Calculated properties

SnCd₇ (P4/mmm, #123) by DFT-PBEsol → cell volume per atom 21.8 Å³ per atom
beta′-AgZn (Pm-3m) by DFT-r2SCAN → cell volume per atom 15.5 Å³ per atom [experiment: volume 15.72 Å³/atom (diffraction)]
Ta3VN4O4 (Cm), +1.5% uniaxial strain along [010] by RPBE → cell volume per atom 13.5 Å³ per atom
Fe₂ScLiO₄ (P4/mmm, #123), at a pressure of 2 GPa by DFT-PBE → cell volume per atom 10.0 Å³ per atom
ordered Cd₀.₆₂₅Mg₀.₃₇₅S₀.₈₇₅Se₀.₁₂₅ (R3m, #160) by DFT-PBE → cell volume per atom 25.4 Å³ per atom
cubic double perovskite barium bismuthate by DFT-PBEsol → cell volume per atom 16.6 Å³ per atom [experiment: volume 16.90 Å³/atom (diffraction)]
ordered ZnS₀.₂₅Se₀.₃₇₅Te₀.₃₇₅ (Pm, #6), (001) in-plane biaxial strain of -4.5% by CHGNet 0.3.0+D3(BJ) (machine-learned potential) → cell volume per atom 22.7 Å³ per atom
half-Heusler SnCoNb by DFT-PBE → cell volume per atom 17.7 Å³ per atom [experiment: volume 17.53 Å³/atom (diffraction)]
ordered NaTa₀.₅Nb₀.₅O₃ (P4/m, #83) by PET-OMAD-S (machine-learned potential) → cell volume per atom 11.9 Å³ per atom
purple plague (AuAl₂) (Fm3̄m, #225), +0.8% [001] uniaxial strain by PET-OMat-S (machine-learned potential) → cell volume per atom 18.5 Å³ per atom [experiment: unstrained AuAl2 (Fm-3m): volume 18.00 Å³/atom (diffraction)]
MgCd2ZnTe4 (I-4), -1% biaxial strain in the (001) plane by PET-OMat-S (machine-learned potential) → cell volume per atom 33.8 Å³ per atom
VMoTa₂C₄ (C2/m, #12) by DFT-PBE → cell volume per atom 10.4 Å³ per atom
gallium selenide (I4/mcm, #140), +1.2% [110] uniaxial strain by DFT-PBEsol → cell volume per atom 22.4 Å³ per atom [experiment: unstrained GaSe (P63/mmc): volume 24.13 Å³/atom (diffraction)]
In (Pm-3m) by PET-OMat-S (machine-learned potential) → cell volume per atom 30.3 Å³ per atom [experiment: In (I4/mmm): volume 26.14 Å³/atom (diffraction)]
L12 Ni₃Au by EAM (force field) → cell volume per atom 12.4 Å³ per atom
Ga₅Mn₂Dy₄ (P2/m, #10) by DFT-PBE → cell volume per atom 21.0 Å³ per atom
rutile TiO2 (P42/mnm), -1% biaxial strain in the (001) plane by PET-OMat-S (machine-learned potential) → cell volume per atom 10.6 Å³ per atom [experiment: unstrained TiO2 (P42/mnm): volume 10.39 Å³/atom (300 K, diffraction)]
HfTi4N5 (I4/m), -1.5% biaxial strain in the (100) plane by GFN1-xTB (tight binding) → cell volume per atom 9.2 Å³ per atom
tin disulfide (I4̄2d, #122) by PBE+D3(BJ) → cell volume per atom 26.5 Å³ per atom
In2AlAs2Sb (P3m1), -1.6% biaxial strain in the (0001) plane by DFT-PBEsol → cell volume per atom 27.8 Å³ per atom
HgCsBr₃ (Pm3̄m, #221), -1% [111] uniaxial strain by DFT-PBEsol → cell volume per atom 34.0 Å³ per atom [experiment: unstrained HgCsBr3 (Pm-3m): volume 38.42 Å³/atom (diffraction)]
Ag₃Co₃Fe₂ (P4mm, #99) by DFT-r2SCAN → cell volume per atom 13.8 Å³ per atom
ordered TiS₁.₇₅Te₀.₂₅ (Pm, #6), (001) in-plane biaxial strain of -2% by PBE+D3(BJ) → cell volume per atom 18.9 Å³ per atom
MgB₂TiO₆ (R3̄, #148) by DFT-PBEsol → cell volume per atom 9.1 Å³ per atom